{"compound": "ZrPtSn", "space_group": "P-62m", "method": "SevenNet-0 (machine-learned potential)", "remark": "doubtful: it relaxed to a cell whose proportions differ from the given one's by over 8%", "V/N [Å³/atom]": 20}
{"compound": "2H-YCuO₂", "space_group": "P6₃/mmc, No. 194", "system": "+1.6% uniaxial deformation along [0001]", "method": "DFT-HSE06", "V/N [Å³/atom]": 15}
{"compound": "AlBNP", "space_group": "P3m1, No. 156", "system": "at p = 5 GPa", "method": "DFT (LDA)", "V/N [Å³/atom]": 11}
{"compound": "MgAlB4", "space_group": "P6/mmm", "system": "1 + 1 superlattice", "method": "DFT (LDA)", "V/N [Å³/atom]": 9}
{"compound": "HfZr3O8", "space_group": "I-42m", "method": "DFT-r2SCAN", "V/N [Å³/atom]": 11}
{"compound": "K₂PbSTe", "space_group": "P2₁/m, No. 11", "method": "DFT-r2SCAN", "V/N [Å³/atom]": 39}
{"compound": "Sr₄Zr₃PbO₁₂", "space_group": "Im-3m, No. 229", "method": "MACE-MPA-0 (machine-learned potential)", "V/N [Å³/atom]": 15}
{"compound": "LaOBr", "space_group": "P4/nmm, No. 129", "method": "HSEsol", "V/N [Å³/atom]": 21, "experimental value": "volume 21.31 Å³/atom (diffraction)"}
{"compound": "ordered Zr₀.₅Ti₀.₅", "space_group": "P4/mmm, No. 123", "method": "DFT-r2SCAN", "V/N [Å³/atom]": 20}
{"compound": "Ta₂VN₃", "space_group": "P6₃/mmc, No. 194", "method": "DFT-HSE06", "V/N [Å³/atom]": 10}
{"compound": "BaRh2Zn", "space_group": "C2/m", "method": "PET-OMat-S (machine-learned potential)", "V/N [Å³/atom]": 24}
{"compound": "ZrTiSe3S3", "space_group": "Pm", "method": "rVV10", "V/N [Å³/atom]": 22}